r2SCAN+rVV10 gives H1 O2 Tl1 [Pnma] a shear modulus of elasticity of 27 GPa and an elastic modulus (E) of 75 GPa.
DFT (r2SCAN) gives As1 Co3 Mn2 [P-3m1] a bulk modulus K of 203 GPa.
DFT (r2SCAN) gives Fe2 N3 Si1 [Cmc21] a maximum magnetic moment on an individual atom of 3.25 Bohr magnetons, a magnetization of 0.00 T, an absolute value of the spin polarization at E_F of 0.00 % and an E(lowest non-FM order) − E(FM) of -270 meV per magnetic atom.
DFT (r2SCAN) predicts that F30 H11 Li1 N6 Sc12 [P1] has an ε_STH − ε_VBM of 3.11 eV and an energy gain upon hole self-trapping of 1.59 eV.
DFT (r2SCAN) gives ZrTiN2 [R-3m] a mass density of 6.32 g/cm^3, a decomposition energy ΔE_d (compound minus competing phases) of 187 meV atom⁻¹, an E_coh of 6.75 eV per atom and a Fermi-level density of states of 0.31 per eV per atom.
DFT (r2SCAN) predicts that the (110) face of Heusler Pd2MnSb has a work function Φ of 4.48 eV.
DFT (r2SCAN) predicts that Pt15MoS16 [C2/m] has a shear modulus of elasticity of 50 GPa and an elastic modulus (E) of 134 GPa.
DFT (r2SCAN) gives the (010) face of Sb1 Si3 Zr2 [Cmcm] (slab: large) a H adsorption energy (r2SCAN) of -0.16 eV, a CO adsorption energy using the regularized-restored SCAN (r²SCAN) functional of -0.44 eV and a r²SCAN adsorption energy difference ΔE_H − ΔE_CO of 0.27 eV.
r2SCAN+rVV10 predicts that a neutral vacant Ag site (Va_Ag) in Ag1 In3 Se5 [Cm] (Ag-rich regime) has a formation energy E_f of 0.00 eV.
DFT (r2SCAN) predicts that CaZnSi2O6 clinopyroxene has a bulk modulus K of 118 GPa. Experimentally, CaZnSi2O6 (C2/c) has a bulk modulus of 109.6 GPa (single crystal, high-pressure single-crystal X-ray diffraction).
DFT (r2SCAN) gives chalcopyrite ZnSiAs2 [I-42d] an enthalpy of formation of -0.28 eV per atom. In experiments on it, the formation enthalpy is -92.9 kJ/mol.
r2SCAN+U predicts that O7 Ti1 V2 [R-3] has a mass density of 2.56 g/cm^3.
DFT (r2SCAN) predicts that Ni5Al6 [Immm] has a bulk modulus K of 158 GPa.
DFT (r2SCAN) gives Ba3 Br4 O5 Si2 [P4212] a total magnetic moment per atom of 0.00 μB/atom.
DFT (r2SCAN) gives the (01-15) face of barium metaborate [R-3] an IP of 5.53 eV.
DFT (r2SCAN) predicts that Hf1 N2 Tm1 [R-3m] has a mass density of 12.53 g/cm^3, a decomposition energy ΔE_d (compound minus competing phases) of -11 meV atom⁻¹ and a Fermi-level density of states of 0.21 per eV per atom.
DFT (r2SCAN) predicts that Cd1 K1 O4 V1 [Cmcm] has an enthalpy of formation of -2.19 eV per atom.
DFT (r2SCAN) predicts that the (211) face of Heusler Co2VSi has an E_surf of 2.58 J/m2.
DFT (r2SCAN) gives the (210) surface of Hf2IrZn [Fm-3m] an E_surf of 1.74 J/m2.
DFT (PBEsol) gives Cu1 Ni2 Si1 [I4/mmm] a mass density of 8.13 g/cm^3, a decomposition energy ΔE_d (compound minus competing phases) of 60 meV atom⁻¹ and a Fermi-level density of states of 0.51 per eV per atom.
DFT (r2SCAN) predicts that Ba3 Mo1 O9 Y2 [Immm] has a volume per atom of 15.5 Å³/atom.
DFT (r2SCAN) gives the (001) face of cerium monosilicide [I41/amd] (slab: large) a N adsorption energy (r2SCAN) of -1.45 eV.
QSGW with the vertex predicts that KTaO3 [Pm-3m] has a QP energy gap at the vertex-corrected QSGW level of 4.56 eV and a smallest direct gap in vertex-corrected quasiparticle self-consistent GW of 5.28 eV. Experiment gives it a band gap of 3.6 eV (n-type) and a smallest direct gap of 4.15 eV (295 K, spectroscopic ellipsometry).
r2SCAN+U gives F4 Mn1 Zn1 [P21/c] a shear modulus of elasticity of 36 GPa and an elastic modulus (E) of 94 GPa.